Calculated properties

| Compound | Space group | Functional | Volume [A^3/atom] | experimental value |
|---|---|---|---|---|
| MgInBr$_{3}$ | Pnma, #62 | DFT (LDA) | 26.6 | volume = 28.69 Å³/atom (diffraction) |
| Ba$_{2}$CoNaN | P4/mmm, #123 | DFT-PBEsol | 24.2 | - |
| Sc$_{2}$GeTe | P$\bar{3}$m1, #164 | DFT-PBEsol | 22.7 | - |
| KTi2PbO6 | C2/c | MACE-MPA-0 (machine-learned potential) | 16.5 | - |